Computed values

* MgSrBaTeO$_6$ (F$\bar{4}$3m, no. 216): r²SCAN harmonic mean of the directional hole effective masses 1.210 m_e
* Ru₂CoPtSi₈ (R3m): LDA (remark: doubtful: it includes the strain energy of another functional's geometry) formation enthalpy -0.4 eV per atom
* GaAu$_3$ (Pm$\bar{3}$m, no. 221): LDA formation enthalpy -0.1 eV per atom
* Co$_3$S$_4$ (Fd$\bar{3}$m, no. 227): PBEsol formation enthalpy -0.6 eV per atom; vs measured: formation enthalpy = -347.5 kJ/mol (linnaeite, 298 K)
* Mo$_2$WS$_6$, ultrathin sheet, +0.8% biaxial strain in its plane: HSE06@PBE calculated electronic band gap 2.3 eV
* PtZrS$_4$ (P2/m, no. 10): vdW-DF-C09 calculated electronic band gap 0.5 eV
* NiCo$_2$RuSi$_8$ (R3m, no. 160): PBEsol average DOS within approximately ±0.4 eV of the Fermi level 0.317 states/eV per atom
* InAu$_3$ (Pm$\bar{3}$m, no. 221): r²SCAN atomic volume 18 Å³/atom; vs measured: InAu3 (Pmmn): volume = 17.98 Å³/atom (diffraction)
* cubic VC: RPBE total DOS at the Fermi energy 0.592 states/eV per atom, mean Fermi velocity ⟨v$_F$⟩ 4.479 10⁵ m/s
* Mn2NiSSe2 (P3m1): PBEsol average DOS within approximately ±0.2 eV of the Fermi level 0.443 states/eV per atom, spin polarization around the Fermi energy 28.40 %, largest local magnetic moment (spin contribution) 3.712 μB
* ScHo$_3$N$_4$ (Pm$\bar{3}$m, no. 221): SevenNet-l3i5 (machine-learned potential) (remark: not the ground state) formation enthalpy -1.8 eV per atom
* rocksalt AgCl, -0.8% uniaxial strain along [001]: GW (G₀W₀@PBE) calculated electronic band gap 2.4 eV; vs measured: unstrained AgCl (Fm-3m): band gap = 3.2 eV (indirect)